{"formula": "rhombohedral ordered In0.6Ga0.4P", "sg": "R3m", "case": "(0001) biaxial strain, ε = -3%", "xc": "DFT (PBEsol)", "V/N [Å³/atom]": 22.2}
{"formula": "ordered Hf0.5Zr0.5Se5", "case": "2D sheet, in-plane εxx = εyy = -0.5%", "xc": "DFT (LDA)", "vacuum work function [eV]": 5.13}
{"formula": "Pb2ZrTiO6", "sg": "R3m", "xc": "RPBE", "remark": "doubtful: it includes the strain energy of another functional's geometry", "formation enthalpy [eV per atom]": -2.19}
{"formula": "kyanite (Al2SiO5)", "sg": "P-1", "case": "3 GPa", "xc": "DFT (PBEsol)", "average electron effective mass [mₑ]": 0.41}
{"formula": "monoclinic Ag3Zn3Sn2", "sg": "Pm", "xc": "r²SCAN+rVV10", "remark": "doubtful: it includes the strain energy of another functional's geometry", "formation enthalpy [eV per atom]": 0.08}
{"formula": "VMoO5", "case": "sheet, -2% uniaxial strain in its plane, at right angles to a shortest lattice vector", "xc": "DFT (r2SCAN)", "electron affinity (EA) [eV]": 5.52}
{"formula": "tetragonal ordered CuIn0.5Al0.5S2", "sg": "I-4", "case": "(001) biaxial strain, ε = +2%", "xc": "DFT (PBE)", "V/N [Å³/atom]": 20.6}
{"formula": "Ta4C5", "sg": "I4/m", "xc": "DFT (LDA)", "calculated energy band gap [eV]": 0.00}
{"formula": "hexagonal NbPBr", "sg": "P-6m2", "xc": "PBE+D3(BJ)", "volumetric mass density [g cm⁻³]": 5.835, "⟨dNN⟩ [angstrom]": 2.582, "cell length a [angstrom]": 3.264, "unit-cell edge length c [angstrom]": 12.57, "average nearest-neighbor distance at the 3-coordinate Br site [angstrom]": 2.652}
{"formula": "Al8As7Sb", "sg": "Pm", "case": "+2.4% uniaxial strain along [010], other dimensions held", "xc": "DFT (PBEsol)", "directionally averaged hole effective mass (harmonic mean) [mₑ]": 0.278, "strain energy [meV/atom]": 5.006, "σ (uniaxial, tension positive) [GPa]": 2.809}
{"formula": "Li3In", "sg": "Fm-3m", "xc": "DFT (PBE)", "V/N [Å³/atom]": 18.3}
{"formula": "tetragonal ordered Ge0.5Si0.5O2", "sg": "I-4m2", "xc": "hybrid DFT (HSE06)", "calculated Eg^dir [eV]": 6.021}
{"formula": "monoclinic ordered Sn0.5Si0.5O2", "sg": "P2", "case": "(100) biaxial strain, ε = -0.8%", "xc": "PBE+D3(BJ)", "calculated Eg^dir [eV]": 2.094}
{"formula": "orthorhombic MoCo2B4", "sg": "Immm", "case": "(010) biaxial strain, ε = -3%", "xc": "PET-MAD-S 1.6 (machine-learned potential)", "V/N [Å³/atom]": 7.7, "observed": "unstrained MoCo2B4 (Immm): volume = 8.34 Å³/atom (diffraction)"}
{"formula": "Hf3Ru2CoAs3", "sg": "Amm2", "case": "+1.5% biaxial strain in the (001) plane", "xc": "DFT (PBE)", "maximum first-shell bond length around ruthenium [angstrom]": 3.053, "relative change in the (001) interplanar spacing [%]": -1.280}
{"formula": "ordered GeSe0.5Te0.5", "case": "2D sheet, in-plane εxx = εyy = +2%", "xc": "DFT (LDA)", "ionization potential (IP) [eV]": 4.77}